Simulation summary

formula, symmetry, case, theory, remark, result, lab value
cubic Ni3Ga7, "Im-3m, no. 229", "neutral Ga monovacancy (V_Ga) (7-fold site), supercell size: 40 atoms", r2SCAN+rVV10, -, density of states within about 0.4 eV of the Fermi level 0.294 states/eV per atom, -
orthorhombic Zr3MoZn2, "Cmmm, no. 65", -, N12, -, density of states within about 0.4 eV of the Fermi level 0.795 states/eV per atom, -
tetragonal Fr2RbNbTe4, "I-42m, no. 121", "neutral Rb antisite on the Fr site (Rb_Fr), 32-atom cell, chemical potentials of the pure elements", HSE06, -, defect formation energy 0.00 eV, -
orthorhombic BaCu2Se2, "Pnma, no. 62", -, r2SCAN, -, volume 21.7 Å³/atom, volume 21.75 Å³/atom (diffraction)
orthorhombic CaLa3Pt2, "Pmc21, no. 26", "neutral Ca antisite on the Pt site (Ca_Pt) (next to 2 Ca and 5 La), 24-atom cell, chemical potentials of the pure elements", MACE-MPA-0 (machine-learned potential), -, defect formation energy 4.12 eV, -
tetragonal RuAu2O5, "I4mm, no. 107", -, vdW-DF-cx, -, density of states within about 0.4 eV of the Fermi level 0.316 states/eV per atom, -
monoclinic La4Pd2Sn5, "C2/m, no. 12", -, vdW-DF-C09, doubtful: it includes the strain energy of another functional's geometry, energy of formation -0.86 eV/atom, -
monoclinic CaZnSb2, "C2/m, no. 12", "Al incorporated on the Zn sublattice (Al_Zn), substitution level 1/8", LDA, -, computed gap between filled and empty levels 0.000 eV, -
orthorhombic YCo2Ge2, "Cmme, no. 67", "Pd incorporated on the Co sublattice (Pd_Co) (5-fold site), substitution level 1/12", r2SCAN, -, density of states within about 0.4 eV of the Fermi level 0.658 states/eV per atom, -
orthorhombic HfTaNb6, "Amm2, no. 38", -, HSE06, -, bulk modulus 167 GPa, -
AlB2-type niobium diboride, "P6/mmm, no. 191", -, PBEsol, -, density of states within about 0.4 eV of the Fermi level 0.334 states/eV per atom, -
tetragonal YScCu2, "P4/mmm, no. 123", "(110)-oriented surface, 7.0 Å thick", HISS, -, density of states within about 0.2 eV of the Fermi level 0.639 states/eV per atom, -
RuMn3S6, R-3, "Zn substituting for Mn (site 1 of 2), 1 in 9", HSE12s, not the ground state; doubtful, largest spin moment on one atom 4.328 μB, -
tetragonal In2GeSTe2, "I4mm, no. 107", "(110)-oriented surface, 11.8 Å thick", HSEsol, -, computed band gap 0.00 eV, -
tetragonal MoIr3Al2, "P4/mmm, no. 123", "(110)-oriented surface, 6.1 Å thick", vdW-DF3-opt1, -, density of states within about 0.2 eV of the Fermi level 0.762 states/eV per atom, -
monoclinic ordered Hf0.75Zr0.25SSe, "P2/m, no. 10", "neutral Hf monovacancy (V_Hf) (site 2 of 3), 24-atom cell, chemical potentials of the pure elements", rVV10, -, defect formation energy 6.32 eV, -
cubic LaAuSn, "F-43m, no. 216", "(110)-oriented surface, 9.7 Å thick", r2SCAN+D3(BJ), -, ionization energy 3.39 eV, -
KPtF6, R-3, -, N12, -, density of states within about 0.2 eV of the Fermi level 1.307 states/eV per atom, -
BaAgBiSe3, P21/m, "(010) surface, 8.5 Å film", HISS, -, electron affinity 3.23 eV, -
rhombohedral iridium trioxide (IrO3), "R-3c, no. 167", "neutral Ir monovacancy (V_Ir), supercell size: 32 atoms", v2-sregTM, -, density of states within about 0.4 eV of the Fermi level 0.475 states/eV per atom, -
ZnCdHg6Te8, Pm, -, r2SCAN, -, energy of formation -0.27 eV/atom, -
tetragonal Al6PAs5, "P-4m2, no. 115", "neutral Al self-interstitial (Al_i), supercell size: 48 atoms", r2SCAN, -, largest shift of a host atom 0.247 Å, -
tetragonal PtPd4, "I4/m, no. 87", "(110)-oriented surface, 13.0 Å thick", MS-PBEl, -, density of states within about 0.2 eV of the Fermi level 1.811 states/eV per atom, -
monoclinic Hg4Zn3Te7, "Cm, no. 8", "Al incorporated on the Hg sublattice (Al_Hg) (site 4 of 4), substitution level 1/12", HSE06, doubtful, substitution energy 0.19 eV, -
rhombohedral Zr3Ir4, "R-3, no. 148", "Mn incorporated on the Ir sublattice (Mn_Ir) (14-fold site), substitution level 1/16", PBEsol, -, substitution energy 0.84 eV, -
monoclinic CuZnGaSe3, "Cm, no. 8", "(010)-oriented surface, 4.0 Å thick", r2SCAN+rVV10, doubtful: it includes the strain energy of another functional's geometry, surface energy 0.45 J/m2, -
CaMgLaAg, P4mm, -, r2SCAN, -, density of states within about 0.4 eV of the Fermi level 0.802 states/eV per atom, -
monoclinic W2MoSe2S2Te2, "Cm, no. 8", -, rev-vdW-DF2, doubtful, mean electron mass 0.60 m_e, -
cubic CaSnF6, "Fm-3m, no. 225", -, HSE12s, -, computed smallest direct gap 8.652 eV, -
monoclinic Pd4AgAu2, "C2/c, no. 15", -, PBEsol, -, volume 15.5 Å³/atom, -
Mg2Cd2Se3Te, Cm, "neutral Se vacancy (next to 3 Cd and 1 Mg), 32-atom cell, from the pure elements", PET-OMat-S (machine-learned potential), -, defect formation energy 2.90 eV, -
Cd2Zn3S5, Cm, "(010) surface, 7.8 Å film", WC, -, electron affinity 4.05 eV, -